According to PBEsol, orthorhombic Ir₃Ni₂GeSi₄ (Amm2, orthorhombic) has a volume of 13.8 Å³/atom. At the PBEsol level, tetragonal Na₄SeO₅ (I4, tetragonal) shows a volume of 12.4 Å³/atom. According to PBEsol, tetragonal PdCo₄ (I4/m, tetragonal) has a formation energy per atom of 0.07 eV per atom. According to MACE-MPA-0 (machine-learned potential), RuIr8 (I4/mmm) has a volume of 14.3 Å³/atom. According to LDA, tetragonal pentamolybdenum trisilicide (I4/mcm, tetragonal) (under an applied pressure of 6 GPa) has a DOS near EF (about ±0.4 eV) of 0.638 states/eV per atom. According to r²SCAN+D3(BJ)-ATM, orthorhombic TiRhPtCu (Pmmm, orthorhombic) has a volume of 13.7 Å³/atom. According to LDA, monoclinic CrTa₄NbB₆ (P2/m, monoclinic) (same cell size and shape as CrTa₄NbC₆) has a DOS near EF (about ±0.4 eV) of 0.279 states/eV per atom. According to rMS-RPBEl, rhombohedral Zr₄MoN₅ (R3̄m, rhombohedral) has a volume of 11.7 Å³/atom. At the LDA level, rhombohedral SrK₆F₈ (R3̄, rhombohedral) (remark: doubtful) shows a hole effective mass (harmonic mean over directions) of 5.057 m₀. At the OFR2 level, Rb2LiCdF6 (Fm-3m) (+0.5% biaxial strain in the (001) plane) shows a DOS near EF (about ±0.2 eV) of 0.743 states/eV per atom. At the HSE06 level, BaSrSe2O8 (P-3m1) (on the lattice of BaSrS2O8) shows a calculated energy gap of 6.17 eV. At the r2SCAN level, Na2Se (Pn-3m) shows a volume of 40.7 Å³/atom. When Na2Se (Fm-3m) is measured, the volume is 26.31 Å³/atom (diffraction). At the PET-OMat-S (machine-learned potential) level, orthorhombic Sc₂TaMn (Imm2, orthorhombic) shows a GH of 51.37 GPa, a Young's modulus (Voigt–Reuss–Hill average) of 131.1 GPa, a VRH Poisson's ratio of 0.276, a polycrystalline longitudinal sound velocity of 4.781 km s⁻¹, a polycrystalline transverse sound velocity of 2.661 km s⁻¹ and a θD from the mean sound velocity of 332.7 K. At the optB88-vdW level, monoclinic Ca₂ZnNSb (P2₁/m, monoclinic) (+0.5% (100) biaxial strain) shows an elastic strain energy of 0.383 meV per atom and a mean in-plane stress σ∥ (positive = tensile) of 0.552 GPa. According to r2SCAN, chalcopyrite silver gallium telluride has a mass per unit volume of 5.862 g/cm^3, an average nearest-neighbour interatomic distance of 2.678 Å, a unit cell dimension a of 6.356 Å, a c-axis length of 12.14 Å and an average Te-site bond length (4 nearest neighbors) of 2.713 Å. As measured, it has a density of 6.05 g/cm³ (chalcopyrite, X-ray) and a = 6.301, c = 11.96 Å (chalcopyrite, 298 K). At the r2SCAN level, monoclinic Ni₃Sn₄ (C2/m, monoclinic) shows a formation energy per atom of -0.18 eV per atom. Experimentally, Ni3Sn4 (C2/m) has a formation enthalpy of -168 kJ/mol (solution calorimetry in liquid tin). According to r2SCAN, tetragonal CaPdAl₆ (P4/mmm, tetragonal) has a unit cell dimension a of 4.246 Å, a c-axis length of 8.556 Å, a mass per unit volume of 3.319 g/cm^3 and an average nearest-neighbour interatomic distance of 2.639 Å. According to r2SCAN, tetragonal MgTi₄Co₅ (P4/mmm, tetragonal) (remark: doubtful) has a formation energy per atom of -0.35 eV per atom. According to PBEsol, orthorhombic SnSSe (I2₁2₁2₁, orthorhombic) has an average electron effective mass of 0.22 m₀. At the MGGAC level, tetragonal ordered Mg₀.₂₅Cd₀.₂₅Hg₀.₅Te (I4̄2m, tetragonal) shows a calculated minimum direct energy gap of 1.601 eV. According to QSGW, monoclinic lead tetrabromide (PbBr₄) (C2/c, monoclinic) (under an applied pressure of 8 GPa) has a calculated energy gap of 2.70 eV. At the LDA level, orthorhombic ordered Hf₂TiSi₀.₅Ge₁.₅ (Amm2, orthorhombic) (uniaxially strained by +2.4% along [100], zero transverse strain) shows a DOS near EF (about ±0.2 eV) of 0.942 states/eV per atom. At the EAM (force field) level, cubic ruthenium (Ru) (Fm3̄m, cubic) (-1% (111) biaxial strain) shows an elastic strain energy of 6.141 meV per atom and a mean in-plane stress σ∥ (positive = tensile) of -6.415 GPa. At the MACE-MPA-0 (machine-learned potential) level, tetragonal CuW₈ (I4/mmm, tetragonal) shows an incompressibility of 286 GPa. According to HSE06, tetragonal LiCaBN₂ (I4̄m2, tetragonal) has an incompressibility of 65 GPa. According to r2SCAN, triclinic ordered Mg₀.₅Zn₀.₂₅Cd₀.₂₅O (P1, triclinic) (Cm configuration) has a mass per unit volume of 5.777 g/cm^3 and an average nearest-neighbour interatomic distance of 2.116 Å. According to LDA, Ti2TaAl (P4/mmm) has a volume of 16.0 Å³/atom. According to HSE06, tetragonal CuAl₃In₂Se₈ (P4̄, tetragonal) has a formation energy per atom of -0.82 eV per atom. According to r2SCAN, monoclinic titanium orthosilicate (TiSiO₄) (P2₁, monoclinic) has a formation energy per atom of -3.12 eV per atom. According to r2SCAN, BaCaAl2O5 (Cm) (on the lattice of SrCaAl2O5) has a median ħω of optical transitions of 10.76 eV. According to PBEsol, cubic sodium hexafluorotantalate (NaTaF₆) (Fm3̄m, cubic) has a volume of 18.8 Å³/atom. At the PBEsol level, monoclinic ordered Sn₀.₂₅Ge₀.₇₅O₂ (C2/m, monoclinic) (under uniaxial strain of -1% in the [100] direction) shows a calculated energy gap of 1.25 eV.